Computed values

Crystal	Space group	System	Theory	Remark	Result	experiment
Ba2Y2LiAg3	I4mm	-	hybrid DFT (HSE06)	-	near-Fermi-level density of states (DOS, window half-width ≈ 0.2 eV) 0.772 states/eV per atom	-
chalcopyrite GaCuS₂	-	-	PET-OMat-S (machine-learned potential)	-	lowest ω_opt(Γ) (< 0 if imaginary) 75.89 cm^-1	-
AlAsO4	I41/amd	-	SevenNet-0 (machine-learned potential)	-	mean atomic volume 10.1 Å³/atom	AlAsO4 (P3121): volume = 13.63 Å³/atom (293 K, diffraction)
MgLi₂Cl₄	Cmmm, orthorhombic	-	DFT (PBEsol)	-	low-frequency dielectric constant 8.7	-
WPtCd	P4/nmm	+3% biaxial strain in the (001) plane, other dimensions held	DFT (PBEsol)	-	near-Fermi-level density of states (DOS, window half-width ≈ 0.2 eV) 0.533 states/eV per atom; elastic strain energy 39.70 meV/atom; mean in-plane stress (negative in compression) 11.35 GPa	-
ZrSiSb₂	Amm2, orthorhombic	-	DFT-LDA	doubtful	near-Fermi-level density of states (DOS, window half-width ≈ 0.2 eV) 0.128 states/eV per atom	-
CaMgPb	Pnma	-	DFT (r2SCAN)	-	mean atomic volume 27.7 Å³/atom	-
Pd₂SrSiAs	I4mm, tetragonal	-	DFT (PBEsol)	-	elastic stiffness c33 162.2 GPa; elastic stiffness c44 53.87 GPa; polarization-averaged intraband plasma energy 4.602 eV; Drude plasma frequency for light polarized in the basal plane 4.001 eV; ħω_p,c 5.615 eV; orientation-averaged ρλ product 14.13 10⁻¹⁶ Ω m²	-